Simulation summary

crystal & symmetry & method & remark & E$_f$ [eV atom⁻¹] & expt. \\
\hline
HgMg3S2Se2 & P3m1 & MACE-MPA-0 (machine-learned potential) & - & -1.02 & - \\
Ge1 Si1 V1 & I4mm, no. 107 & vdW-DF-cx & doubtful: it includes the strain energy of another functional's geometry & -0.27 & - \\
Al1 Cl2 Pd3 Zr2 & I$\bar{4}$m2, no. 119 & optB88-vdW & doubtful: it includes the strain energy of another functional's geometry & -0.97 & - \\
Fe1 Pt3 & C2/m, no. 12 & DFT-LDA & doubtful: it includes the strain energy of another functional's geometry & -0.06 & Fe1 Pt3 (Pm-3m): formation enthalpy -82.6 kJ/mol (give or take 0.024) \\